DFT results

crystal; space group; case; functional; remark; result; experimental value
ordered Sr2.5Ca0.5Cd2; P4/mmm; (001) in-plane biaxial strain of +2%; r2SCAN; -; "lattice constant a 4.134 Å; lattice constant c 21.63 Å; density 4.168 g/cm³; mean distance to the nearest neighbour 3.571 Å; shortest distance from Ca to its first shell of neighbours 4.134 Å; longest distance from Ca to its first shell of neighbours 4.147 Å"; -
BaFeRhO6; P312; at 4.5 GPa; PBEsol; doubtful; "lattice constant a 5.039 Å; lattice constant c 5.370 Å; density 5.513 g/cm³; mean distance to the nearest neighbour 1.915 Å; shortest distance from O to its first shell of neighbours 1.820 Å; longest distance from O to its first shell of neighbours 1.917 Å"; -
germanium disulfide; P42/nmc; P = 3 GPa; HSE06+D3; -; "lattice constant a 3.432 Å; lattice constant c 10.50 Å; density 3.671 g/cm³; mean distance to the nearest neighbour 2.213 Å; shortest distance from S to its first shell of neighbours 2.213 Å; longest distance from S to its first shell of neighbours 2.213 Å"; "GeS2 (P42/nmc) at ambient pressure: a = 3.469, c = 10.975 Å (powder, Rietveld refinement); GeS2 (phase not stated) at ambient pressure: density 2.94 g/cm³ (287 K)"
NiCeGe; P63/mmc; -; PBEsol; -; "lattice constant a 4.154 Å; lattice constant c 7.436 Å; density 8.113 g/cm³; mean distance to the nearest neighbour 2.610 Å"; -
ordered Hf0.5Ti1.5N; P4mm; under uniaxial strain of +2.25% in the [001] direction; r2SCAN; -; "lattice constant a 3.108 Å; lattice constant c 8.180 Å; density 7.358 g/cm³; mean distance to the nearest neighbour 2.121 Å; shortest distance from Ti to its first shell of neighbours 2.037 Å; longest distance from Ti to its first shell of neighbours 2.200 Å"; -
Ir3Cr; P63/mmc; under uniaxial strain of +2.25% in the [0001] direction; PBEsol; -; "lattice constant a 5.354 Å; lattice constant c 4.363 Å; density 19.28 g/cm³; mean distance to the nearest neighbour 2.654 Å; shortest distance from Cr to its first shell of neighbours 2.665 Å; longest distance from Cr to its first shell of neighbours 2.677 Å"; -
Ga3BN2As2; Pm; -; PBEsol; -; "lattice constant a 5.040 Å; lattice constant b 2.770 Å; lattice constant c 7.867 Å; density 6.020 g/cm³; mean distance to the nearest neighbour 1.949 Å; β of the conventional cell 92.57 °"; -
Ta2Co; I4/mcm; +3% uniaxial strain along [110]; r2SCAN; -; "lattice constant a 6.121 Å; lattice constant c 4.952 Å; density 15.08 g/cm³; mean distance to the nearest neighbour 2.564 Å; shortest distance from Co to its first shell of neighbours 2.476 Å; longest distance from Co to its first shell of neighbours 2.643 Å"; unstrained Ta2Co (I4/mcm): a = 6.116, c = 4.969 Å (diffraction)
ZrNbVN3; Imm2; -2.4% biaxial strain in the (001) plane; PBEsol; -; "lattice constant a 2.989 Å; lattice constant b 4.271 Å; lattice constant c 9.488 Å; density 7.597 g/cm³; mean distance to the nearest neighbour 2.100 Å; shortest distance from N to its first shell of neighbours 2.030 Å"; -
Ni3Pd3Co4; P3m1; under uniaxial strain of +1% in the [11-20] direction; PBEsol; -; "lattice constant a 2.581 Å; lattice constant c 20.52 Å; density 10.19 g/cm³; mean distance to the nearest neighbour 2.467 Å; shortest distance from Co to its first shell of neighbours 2.401 Å; longest distance from Co to its first shell of neighbours 2.609 Å"; -
VNiLa2O6; R-3; P = 3 GPa; r2SCAN; -; "lattice constant a 5.516 Å; lattice constant c 13.23 Å; density 6.910 g/cm³; mean distance to the nearest neighbour 2.023 Å; shortest distance from O to its first shell of neighbours 1.915 Å; longest distance from O to its first shell of neighbours 2.024 Å"; -
InAl3Sb2As2; R3m; -2.25% biaxial strain in the (0001) plane; HSE06; -; "lattice constant a 4.152 Å; lattice constant c 42.46 Å; density 4.630 g/cm³; mean distance to the nearest neighbour 2.542 Å; shortest distance from Al to its first shell of neighbours 2.463 Å; longest distance from Al to its first shell of neighbours 2.663 Å"; -